Computed values

Within DFT-PBE, a neutral Ag-on-In antisite (AgIn) in 3R-AgInO2 (28-atom cell, from the pure elements) is found to have a formation energy E_f of 4.32 eV.
trigonal InGa2Al3P6 (P31m, trigonal) was studied in WC (remark: doubtful: it includes the strain energy of another functional's geometry), where its enthalpy of mixing ΔH_mix from the P3m1 end members InAlP2 and GaAlP2 equals -4.945 meV/atom.
Within DFT-PBE, N substituting for O (6-fold site) in hexagonal La2O3 (P-3m1) (1 in 18) is found to have a cell length a of 3.951 Å, a unit cell dimension c of 6.204 Å, an average distance from the impurity site to the 6 nearest atoms of 2.779 Å and a change in cell volume per atom of 0.598 %.
Within DFT-PBEsol, the (11-20) rhombohedral TaNbCN surface (R3m, rhombohedral) (6.3 Å film) is found to have a workfunction of 3.95 eV.
Within DFT-PBEsol, the (001) cubic V4GaS8 surface (14.4 Å film) is found to have a net magnetization of 0.27 Bohr magnetons per atom.
Within DFT-PBEsol, the (0001) hexagonal GdCl3 surface (4.0 Å film) is found to have a mean nearest-neighbour distance of 2.687 Å, a slab thickness d between the centres of the outermost atoms of 2.990 Å and a min. internuclear distance of 2.687 Å.
The (110) face of rutile (TiO2) (9.7 Å film) was studied in PBE+U, where its calculated energy gap equals 1.75 eV. As measured, bulk TiO2 (rutile, P42/mnm) has a band gap of 3.0 eV (bulk).
Within MACE-MPA-0 (machine-learned potential), MgNi2Ga (Fm-3m) is found to have an E_form of -0.34 eV atom⁻¹.
Within DFT-PBEsol, the (010) orthorhombic TiMoP2 surface (Imm2, orthorhombic) (8.2 Å film) is found to have a calculated energy gap of 0.00 eV.
Within DFT-PBE, monoclinic Sc2AlN3 (C2/m, monoclinic) is found to have an average electron effective mass of 0.33 mₑ.
the (100) rutile SnO2 surface (4.8 Å film) was studied in DFT (LDA), where its electron affinity (EA) equals 6.75 eV. In the lab, SnO2 (P42/mnm) shows an electron affinity of 4.3 eV.
The (100) surface of VTaO4 (I-4m2) (5.8 Å film) was studied in r²SCAN+rVV10, where its workfunction equals 3.96 eV.
A Se substitutional on S (SeS) in Zr2CS MAX phase (P63/mmc, hexagonal) (1 in 8) was studied in DFT-r2SCAN, where its substitution energy equals 0.76 eV.
Within HSE06@PBE, the (001) alpha-CsReO4 surface (7.3 Å film) is found to have a calculated E_g (direct) of 6.035 eV.
orthorhombic CuSn4 (Ccce, orthorhombic) was studied in WC, where its minimum optical phonon frequency ω_min at the Γ point (imaginary modes negative) equals 40.03 cm^-1.
Within DFT-r2SCAN, a neutral Al-on-Sc antisite (AlSc) (site 1 of 2) in monoclinic ScAlN2 (C2/m, monoclinic) (24-atom cell) is found to have a calculated largest E_g near the Fermi energy of 1.500 eV and a calculated electronic gap between occupied and empty levels of 1.500 eV.
the (001) rock-salt TlBr surface (Fm-3m, cubic) (6.8 Å film) was studied in PBE0@PBE, where its electron affinity (EA) equals 1.93 eV.
Within MACE-MPA-0 (machine-learned potential), the (0001) ilmenite-type MgGeO3 surface (R-3, rhombohedral) (9.2 Å film) is found to have a surface energy σ of 1.02 J/m^2.
the (110) zinc-blende InN surface (8.9 Å film) was studied in DFT-r2SCAN, where its ionization potential equals 5.32 eV.
Within PET-OMAD-S (machine-learned potential), the (110) monoclinic Nb6C5 surface (C2/m, monoclinic) (13.5 Å film) is found to have a surface energy σ of 2.79 J/m^2.
A neutral Cu self-interstitial (Cu_i) in CaCu5-type LaCu5 (P6/mmm, hexagonal) (36-atom cell, La-rich) was studied in PET-OMAD-S (machine-learned potential), where its formation energy E_f equals 0.71 eV.
Within PET-OMAD-S+D3(BJ) (machine-learned potential), monoclinic CdZnCl4 (C2/m, monoclinic) is found to have an E_form of -1.17 eV atom⁻¹.
An I substitutional on Se (ISe) in pyrite-type ZnSe2 (Pa-3, cubic) (1 in 16) was studied in PET-OMat-S+D3(BJ) (machine-learned potential), where its substitution energy equals 0.58 eV.
Within PBE+D3(BJ), an In substitutional on vanadium (In_V) in hexagonal WVS4 (P-6m2, hexagonal) (1 in 4) is found to have an electronic density of states near the Fermi level (within about 0.4 eV) of 0.399 states/eV per atom, a spin polarisation near the Fermi level of 11.96 %, a net spin magnetisation per cell of 1.263 μB and a largest atomic spin magnetic moment of 0.391 μB.
A Ga substitutional on Si (GaSi) in hexagonal LaCuSi (P63/mmc, hexagonal) (1 in 8) was studied in DFT-PBE, where its electronic density of states near the Fermi level (within about 0.4 eV) equals 0.672 states/eV per atom.
MgCN2 (C2/m) was studied in DFT (LDA), where its atomic volume equals 10.6 Å³/atom.
zinc-blende CdS (F-43m) was studied in CHGNet 0.3.0+D3(BJ) (machine-learned potential), where its atomic volume equals 25.3 Å³/atom. When it is measured, the volume is 24.81 Å³/atom (diffraction).
the (001) rock-salt ScN surface (8.9 Å film) was studied in DFT (LDA) (remark: doubtful: it includes the strain energy of another functional's geometry), where its surface energy σ equals 1.52 J/m^2.
the (11-20) rhombohedral IrPd surface (R-3m, rhombohedral) (8.2 Å film) was studied in DFT-r2SCAN (remark: doubtful: it includes the strain energy of another functional's geometry), where its surface energy σ equals 2.32 J/m^2.
The (11-20) surface of TaSiC2 (P3m1) (8.0 Å film) was studied in DFT-r2SCAN, where its electron affinity (EA) equals 4.10 eV.
The (0001) surface of SnGe (R-3m) (14.4 Å film, hydrogen-capped) was studied in DFT-PBEsol (remark: doubtful: the k-points may have missed a band edge, or a crossing of bands), where its electron affinity (EA) equals 4.56 eV.
the (001) NaCl-type LaSb surface (6.5 Å film) was studied in DFT-PBEsol (remark: doubtful), where its electronic density of states near the Fermi level (within about 0.2 eV) equals 0.072 states/eV per atom.